Zn4AuPt4Cr [P4mm, No. 99]
functional: GGA-PBE
density: 14.39 g/cc
E_hull (compound itself excluded from the hull): 21 meV per atom
cohesive energy: 3.81 eV per atom
total density of states (TDOS) at E_F: 0.35 per eV per atom

Ni3Ta2P [P63/mmc, No. 194]
functional: r2SCAN meta-GGA
heat of formation: -0.49 eV per atom

La2InTe4Cl [Pbam]
functional: r2SCAN+rVV10
heat of formation: -1.57 eV per atom

Mn5Ni3As4 [Pm]
functional: r2SCAN meta-GGA
calculated bandgap: 0.00 eV

CaRb2Br4 [I4/mmm, No. 139]
functional: r2SCAN+rVV10
volume per atom: 38.1 Å³/atom

Cu2Mg3Ni2O8 [C2/m]
functional: r2SCAN meta-GGA
heat of formation: -1.70 eV per atom

Zr4I5Br3 [Pm]
functional: HSEsol
heat of formation: -1.23 eV per atom

BaLiTeF [P4/nmm, No. 129]
functional: HSE06 hybrid DFT
volume per atom: 24.7 Å³/atom

GdCo2Si2 [I4/mmm]
functional: r2SCAN meta-GGA
maximum magnetic moment on an individual atom: 7.11 Bohr magnetons
saturation magnetisation μ_0M_s: 0.00 T
absolute value of the spin polarization at E_F: 0.0 %
ferromagnetic stabilization energy relative to the lowest competing magnetic order: -31 meV per magnetic atom

RuRbOF4 [C2/m, No. 12]
functional: r2SCAN+rVV10
heat of formation: -2.23 eV per atom

ZnLi2GeS4 [I-4, No. 82]
functional: r2SCAN meta-GGA
net magnetic moment μ: 0.00 μ_B/atom

Ag4NiO2F [C2/m]
functional: GGA-PBEsol
maximum magnetic moment on an individual atom: 0.44 Bohr magnetons
saturation magnetisation μ_0M_s: 0.00 T
absolute value of the spin polarization at E_F: 0.0 %
ferromagnetic stabilization energy relative to the lowest competing magnetic order: -5 meV per magnetic atom

BiAsBr5Cl [P-1, No. 2]
functional: r2SCAN+D4
net magnetic moment μ: 0.00 μ_B/atom

ReCrO4 [I41md, No. 109]
functional: r2SCAN+U
density: 7.98 g/cc
E_hull (compound itself excluded from the hull): 42 meV per atom
total density of states (TDOS) at E_F: 0.15 per eV per atom

Na2Cu4S3 [C2/m]
functional: HSE06 hybrid DFT
calculated smallest valence-to-conduction band separation at the same k-point: 0.78 eV

ScNdO3 [Cmcm, No. 63]
functional: r2SCAN meta-GGA
volume per atom: 12.7 Å³/atom
experiment: ScNdO3 (Pnma): volume = 12.91 Å³/atom (diffraction)